First-principles data

Crystal & Space group & Case & Method & Remark & Result & experiment \\
\hline
tetragonal AuCoFe$_{2}$ & P4/mmm & - & DFT (PBE) & doubtful: the cell is unstable against strain in DFT & C$_{11}$ 157.6 GPa; C$_{12}$ 183.5 GPa; C$_{13}$ 137.7 GPa; C$_{33}$ 206.0 GPa; C$_{44}$ 86.77 GPa & - \\
NbP & I41md & - & DFT (PBE) & doubtful & G$_{VRH}$ 101.5 GPa; aggregate Young's modulus Y (VRH) 257.9 GPa; C$_{11}$ 318.2 GPa; C$_{12}$ 162.8 GPa; C$_{13}$ 121.1 GPa; C$_{33}$ 262.7 GPa & C11 = 350 GPa (tetragonal non-centrosymmetric, single crystal, 77 K, ultrasound pulse-echo), C33 = 280 GPa (tetragonal, 1.8 K, ultrasound pulse-echo with density) \\
FeCl$_{3}$ & - & 2D form & PW91 & not the ground state & net magnetization 1.2 Bohr magnetons per atom & - \\
tetragonal Ni$_{2}$Fe$_{2}$Mn & I4mm & -1% uniaxial strain along [001] & DFT (PBE) & - & lattice parameter along the a axis 2.487 Å; lattice parameter c 17.43 Å; density 8.747 g cm⁻³; mean NN distance 2.440 Å; shortest Fe nearest-neighbour distance 2.369 Å; d$_{max}$ from Fe to its first coordination shell 2.521 Å & - \\
33R-SiC & - & +1% uniaxial strain along [1-100] & GFN1-xTB (tight binding) & - & electron effective mass m* 0.58 m₀ & unstrained SiC (alpha, wurtzite, P63mc): electron mass = 0.6 m_e (300 K) \\
monoclinic GeSi$_{2}$ & C2/m & +3.6% uniaxial strain along [100], other dimensions held & PBE0 & - & calculated minimum vertical band gap 2.192 eV & - \\
TiCdCl$_{6}$ & - & 2D form, +1.6% biaxial strain in its plane & PET-OMat-S (machine-learned potential) & - & lowest optical-branch frequency at the BZ center (negative for an imaginary mode) 35.19 cm⁻¹ & - \\
Ca3Pb3Nb4S16 & C2/m & - & DFT-LDA & doubtful: it includes the strain energy of another functional's geometry & ΔH$_{f}$ -1.0 eV per atom & - \\
TaRu3O8 & Cmmm & - & SCAN & - & calculated E$_{gap}$ 0.0 eV & - \\
tetragonal ZnSnO$_{2}$ & P4mm & - & rev-vdW-DF2 & - & calculated minimum vertical band gap 1.925 eV & - \\
rhombohedral ordered AlAs$_{0.25}$Sb$_{0.75}$ & R3m & - & DFT (PBE) & - & electron effective mass m* 0.09 m₀ & - \\
β-AlGaO$_{3}$ & - & - & DFT (PBEsol) & - & shortest Al nearest-neighbour distance 1.766 Å; d$_{max}$ from Al to its first coordination shell 1.802 Å & - \\
GaSb & Pmmn & - & PET-OMat-S (machine-learned potential) & - & volume per atom 24 Å³ per atom & - \\
L12 In$_{3}$Sc & - & -1.2% uniaxial strain along [111] & DFT (PBEsol) & - & volume per atom 22 Å³ per atom & unstrained In3Sc (Pm-3m): volume = 22.18 Å³/atom (diffraction) \\
ZrSi2O6 & C2 & -2% uniaxial strain along [100] & GLLB-SC & doubtful & hole effective mass (harmonic mean over directions) 5.136 m₀ & - \\
Ta3SnTe6 & P63/mcm & - & DFT (PBE) & - & ΔH$_{f}$ -0.3 eV per atom & - \\
hexagonal Laves phase Cr$_{2}$Ta & - & - & vdW-DF-cx & - & density of electronic states g(E) within roughly 0.4 eV on either side of the Fermi level 0.936 states/eV per atom & - \\
Pr2NiPtO6 & P21/c & - & PBE+U & - & volume per atom 13 Å³ per atom & - \\
rhombohedral Nb$_{5}$C$_{2}$Ge$_{2}$Sn & R3m & - & r2SCAN meta-GGA & - & density of electronic states g(E) within roughly 0.2 eV on either side of the Fermi level 0.723 states/eV per atom & - \\
trigonal Al$_{3}$AsSb$_{2}$ & P3m1 & - & DFT (PBE) & - & C$_{13}$ 27.60 GPa; C$_{33}$ 108.8 GPa; C$_{44}$ 27.77 GPa & - \\
orthorhombic K$_{2}$Se$_{3}$ & Cmc2$_{1}$ & -2% biaxial strain in the (010) plane & CHGNet 0.3.0 (machine-learned potential) & doubtful: it relaxed to a cell whose proportions differ from the given one's by over 8%; without LO-TO splitting & top zone-centre optical mode 179 cm⁻¹ & - \\
GeSi3 & C2/m & +1.5% uniaxial strain along [100] & MACE-MPA-0 (machine-learned potential) & - & volume per atom 21 Å³ per atom & - \\
tetragonal TiLaO$_{2}$S & P4/mmm & - & DFT (PBE) & - & volume per atom 15 Å³ per atom & - \\
A15 AuTa$_{3}$ & - & - & WC & - & density of electronic states g(E) within roughly 0.2 eV on either side of the Fermi level 1.391 states/eV per atom & - \\